Simulation summary

At the WC level, CuSr2O4 (I4/mmm, #139) shows a D(E) averaged from about 0.2 eV below to about 0.2 eV above EF of 0.598 states/eV per atom. In the lab, unstrained MnTe (NiAs type, P63/mmc) shows a band gap of 1.3 eV. According to DD-RSH-CAM, MnTe (Cmc2_1, #36) (+1.2% (100) biaxial strain) has a calculated VBM–CBM gap of 3.04 eV. According to DFT (r2SCAN), Al6PtNiRh4 (I4/mmm, #139) has a D(E) averaged from about 0.4 eV below to about 0.4 eV above EF of 0.409 states/eV per atom. According to DFT (LDA), CoZnB (P4/nmm, #129) has a D(E) averaged from about 0.2 eV below to about 0.2 eV above EF of 0.228 states/eV per atom. At the DFT-PBEsol level, CaC2-III (C2/m) shows an ε(0) of 9.2. According to rVV10, Ca3Tl3SeS2Cl3 (Cm) (-1% uniaxial strain along [100]) has an atomic volume of 28.5 Å3/atom. At the rVV10 level, Ti2SnS6 (C2/m, #12) (remark: doubtful) shows a harmonic mean of the directional hole effective masses of 0.759 m_0. According to SevenNet-l3i5 (machine-learned potential), LaLuAg2Cu2Zn6 (Imm2) (-1.6% biaxial strain in the (010) plane) has an atomic volume of 17.6 Å3/atom. At the hybrid DFT (HSE06) level, KNaAsH (P3m1) shows a calculated VBM–CBM gap of 1.45 eV. According to DFT-PBEsol, Ni4MgSb (C2/m) (on the lattice of Ni4ZnSb) has a D(E) averaged from about 0.2 eV below to about 0.2 eV above EF of 0.653 states/eV per atom. According to DFT (r2SCAN), KLuO2 (P63/mmc) (+6.75% shear strain between [1-100] and [11-20]) (remark: without LO-TO splitting) has an ω_max(Γ) of 514 cm⁻¹. Experimentally, unstrained PbTe (Fm-3m) has a highest zone-centre phonon of 31.7 cm⁻¹ (a transverse optical mode, at 300 K). At the DFT-PBEsol level, PbTe (P63/mmc) (+2.4% biaxial strain in the (11-20) plane, other dimensions held) (remark: without LO-TO splitting) shows an ω_max(Γ) of 100 cm⁻¹. According to WC, Sc2O2S (P-3m1, #164) has a calculated direct gap Eg,dir of 2.797 eV. At the DFT (LDA) level, TlCdKCl6 (P312, #149) (remark: doubtful: it relaxed to a cell whose proportions differ from the given one's by over 8%) shows a harmonic mean of the directional hole effective masses of 7.670 m_0, a GH of 6.68 GPa, a polycrystalline Young's modulus (Hill) of 18.21 GPa, an elastic stiffness constant C11 of 43.77 GPa and an elastic stiffness constant C12 of 27.06 GPa. At the DFT-PBEsol level, Zn4S2SeTe (R3m, #160) (remark: without LO-TO splitting) shows an ω_max(Γ) of 328 cm⁻¹. According to DFT-PBEsol, TiSiC2 (R3m, #160) (P = 3 GPa) has a calculated direct gap Eg,dir of 1.360 eV.